Computed values

With G₀W₀@r²SCAN, we obtain for KMn₄F₁₂ (space group R-3) (start: r²SCAN) a QP gap Eg from r2SCAN-based G0W0 of 1.48 eV, a spin splitting of the conduction band edge (r2SCAN+G0W0) of 2.20 eV and a quasiparticle spin splitting of the VB edge in r²SCAN-based G_0W_0 of 3.99 eV. With DFT-r2SCAN, we obtain for ZnZrN (space group P3) a net spin moment of 0.00 Bohr magnetons per atom. Calculations on BaSrZrO₄ (space group Cmcm) with DFT-r2SCAN yield a calculated energy band gap of 3.91 eV. Calculations on LiFe₂Pd₃Al₆ (space group P-3m1) with DFT-r2SCAN yield a density of 6.15 g/cc, an atomisation energy per atom of 4.30 eV atom⁻¹ and a DOS at EF of 0.449 per eV per atom. With DFT-PBEsol, we obtain for Mg₃Nb₄CrC₈ (space group R-3m) a formation enthalpy of 0.05 eV atom⁻¹. With DFT-r2SCAN, we obtain for ordered Rb₀.₅Li₀.₅NO₃ (space group P2₁) a density of 2.49 g/cc, an energy relative to the most stable decomposition products of 20 meV atom⁻¹ and an atomisation energy per atom of 3.92 eV atom⁻¹. With a learned potential, on a structure that the potential relaxed and DFT didn't, we obtain for RhZnAs (space group F-43m) a MLIP-relaxed volume (no DFT relaxation) of 16.47 A^3/atom, a MLFF formation energy E_form of the MLFF-optimised structure without DFT re-optimisation of -0.267 eV atom⁻¹ and a MLIP energy above competing phases (MLIP-relaxed structure, no DFT relaxation) of 239 meV atom⁻¹. Calculations on strontium dicarbide-II (space group C2/c) with DFT-r2SCAN yield an atomic volume of 19.3 A^3/atom. When it is measured, the volume is 19.25 Å³/atom (diffraction). With the RPA on the spins' coupling (on r²SCAN+U's orbitals), we obtain for Ga₂Mo₄O₉ (space group P-3) an energy of antiparallel relative to parallel spins in the random phase approximation of -491 meV per magnetic atom. Calculations on PdAu₂ (space group Immm) with DFT-r2SCAN yield a density of 16.69 g/cc, an energy relative to the most stable decomposition products of 2 meV atom⁻¹, an atomisation energy per atom of 3.75 eV atom⁻¹ and a DOS at EF of 0.30 per eV per atom. Calculations on ZnTaN₂ (space group R3m) with DFT-r2SCAN yield a formation enthalpy of -0.83 eV atom⁻¹. With r²SCAN+rVV10, we obtain for BiMnRhSe₄ (space group P2/c) a maximum atomic magnetic moment μ_max of 4.28 μB, a magnetic polarization J of 0.00 T, an abs((N_↑ − N_↓)/(N_↑ + N_↓)) at EF of 0.00 % and an energy gain of the FM state over the most stable alternative spin configuration of -24 meV per magnetic atom. With the learned potential PET-MAD, at its own relaxed structure and not DFT's, we obtain for InMoO3 (space group P-1) a V0 (MLIP-relaxed structure) of 14.19 A^3/atom, an E_f (MLIP energies, MLIP-relaxed geometries) of -1.815 eV atom⁻¹ and a MLIP energy above competing phases (MLIP-relaxed structures) of 70 meV atom⁻¹. Calculations on HfFe₄P₂ (space group P4₂/mnm) with r²SCAN with spin-orbit coupling in second variation yield a r2SCAN m_orb at the site with the largest local moment of 0.064 μB. Calculations on NbCo₂P₃ (space group P-6m2) with r²SCAN+rVV10 yield a formation enthalpy of -0.68 eV atom⁻¹. Calculations on Sr₂Mg₃O₅ (space group Cmcm) with DFT-r2SCAN yield a formation enthalpy of -2.90 eV atom⁻¹. With r²SCAN+rVV10, we obtain for Co₂GeTe₅ (space group Pbam) a net spin moment of 0.00 Bohr magnetons per atom. Calculations on tetragonal BaCu₂S₂ with r²SCAN+rVV10 yield a G of 35 GPa and an E of 91 GPa. Calculations on Zn2Fe6S11 (space group C2) with DFT-r2SCAN yield a net spin moment of 0.00 Bohr magnetons per atom. Calculations on TaNb₂Te₅ (space group C222₁) with r²SCAN+rVV10 yield an atomic volume of 26.0 A^3/atom. Calculations on LaMgCo2 (space group Pmma) with DFT-PBEsol yield a density of 6.23 g/cc, an energy relative to the most stable decomposition products of 25 meV atom⁻¹ and a DOS at EF of 1.15 per eV per atom. Calculations on CuFeRh₄O₈ (space group F-43m) with r²SCAN+U yield an atomic volume of 11.0 A^3/atom. Calculations on CaCd₄O₅ (space group I4/m) with DFT-r2SCAN yield a density of 7.20 g/cc, an energy relative to the most stable decomposition products of -1 meV atom⁻¹ and an atomisation energy per atom of 3.72 eV atom⁻¹. Calculations on a (310)-oriented surface of Tl₉BiTe₆ (space group I4/m) with r²SCAN+rVV10 yield a surface energy σ of 0.38 J m-2. Calculations on Li₂Y₂FeS₅ (space group C2/m) with DFT-r2SCAN yield a maximum atomic magnetic moment μ_max of 3.53 μB, a magnetic polarization J of 0.00 T and an energy gain of the FM state over the most stable alternative spin configuration of -51 meV per magnetic atom. Calculations on Ni₂Pd₃B (space group P4₃32) with DFT-r2SCAN yield an atomic volume of 12.4 A^3/atom. Calculations on Cu₄MnFeO₆ (space group Cm) with r²SCAN+U yield a net spin moment of 0.00 Bohr magnetons per atom. With DFT-r2SCAN, we obtain for FeMo₂O₄ (space group Ima2) an atomic volume of 11.0 A^3/atom. Calculations on CrMoO3 (space group R-3) with DFT-HSE06 yield an atomic volume of 10.4 A^3/atom. With r²SCAN+U, we obtain for SrMnO₂(SO₄) (space group P2₁/m) a formation enthalpy of -2.14 eV atom⁻¹. With HSE06 with spin-orbit coupling, we obtain for ordered Ge₀.₅Si₀.₅H (space group P2₁3) a calculated energy band gap of 3.68 eV. Calculations on MnAu₆Zn (space group C2/m) with DFT-r2SCAN yield a maximum atomic magnetic moment μ_max of 4.31 μB, a magnetic polarization J of 0.00 T, an abs((N_↑ − N_↓)/(N_↑ + N_↓)) at EF of 0.00 % and an energy gain of the FM state over the most stable alternative spin configuration of -12 meV per magnetic atom.